First-principles data

anatase TiO₂ with 1 Zn_Ti + 1 Zn_i per 8 f.u., most stable arrangement identified, P1 cell fully relaxed at 0 GPa, ideal anatase axis convention with a ≤ b; DFT-LDA (remark: not checked against measurements); lattice constant a: 3.769 Å; lattice parameter b: 3.855 Å; lattice constant c: 9.396 Å; cell volume divided by the number of formula units: 34.13 Å³; largest departure of a unit-cell angle from 90°: 0.2 °
vacancy-compensated Ti-doped rocksalt Zn₀.₆₇Mg₀.₃₃O (Ti on 2.08% and vacancies on 2.08% of all cation sites), stress-free, Zn₃₀Mg₁₆TiO₄₈ SQS supercell, one configuration; r2SCAN+rVV10 (remark: not checked against measurements); a: 4.235 Å
polar orthorhombic (Pca21) ZrO2 with Pr on 6.25% of the cation sites and compensating vacancies on 1.56% of the O sites, stress-free, one quasi-random Zr30Pr2O63 cell; r²SCAN (remark: not checked against measurements); a: 5.313 Å; lattice constant b: 5.097 Å; c: 5.138 Å
rocksalt-structured Ga₀.₇₅Sc₀.₂₅N with substitutional Lu at a cation fraction of 16.7%, stress-free, Ga₂₈Sc₁₂Lu₈N₄₈ SQS supercell, one configuration; DFT-LDA (remark: not checked against measurements); a: 4.351 Å
Al₀.₈₃Sc₀.₁₇N in the flat-layer P6_3/mmc-type hexagonal structure (planarity imposed), 2.08% of cation sites occupied by In, stress-free, Al₃₉Sc₈InN₄₈ SQS supercell, one configuration; r²SCAN (remark: not checked against measurements); a: 3.373 Å; c: 4.240 Å
indium-doped zinc blende Ga₀.₇₅Sc₀.₂₅N, 8.33 at.% on the cation sublattice, stress-free, Ga₃₂Sc₁₂In₄N₄₈ SQS supercell, one configuration; DFT-LDA (remark: not checked against measurements); a: 4.583 Å
ZrOs (Pm-3m); r²SCAN; lattice constant a: 3.273 Å; vs observed: a = 3.263 Å (diffraction)
In₅RhLa (P4/mmm); r²SCAN; lattice constant a: 4.706 Å; lattice constant c: 7.640 Å; vs observed: a = 4.673, c = 7.59 Å (single crystal, single-crystal X-ray diffraction)
magnesium- and zirconium-codoped wurtzite AlN, with 16.7% and 16.7% of cation sites occupied, respectively, (0001) film, in-plane biaxial strain -1%, a single quasi-random Al₃₂Mg₈Zr₈N₄₈ configuration; r²SCAN (remark: not checked against measurements); a: 3.214 Å; c: 5.101 Å
anatase-type TiO₂ with Ti-site co-doping by 1 Mg and 2 Sb per 8 formula units, most stable arrangement identified, P2 cell fully relaxed at 0 GPa, ideal anatase axis convention with a ≤ b; r2SCAN+rVV10 (remark: not checked against measurements); lattice constant a: 3.820 Å; lattice parameter b: 3.820 Å; lattice constant c: 9.747 Å; cell volume divided by the number of formula units: 35.56 Å³
calcium- and silicon-codoped wurtzite AlN, with 16.7% and 16.7% of cation sites occupied, respectively, (0001) film, in-plane biaxial strain +1%, a single quasi-random Al₃₂Ca₈Si₈N₄₈ configuration; DFT-LDA (remark: not checked against measurements); a: 3.193 Å; c: 4.998 Å
rocksalt-structured ZnO with substitutional Sr at a cation fraction of 25%, stress-free, Zn₃₆Sr₁₂O₄₈ SQS supercell, one configuration; r²SCAN (remark: not checked against measurements); a: 4.563 Å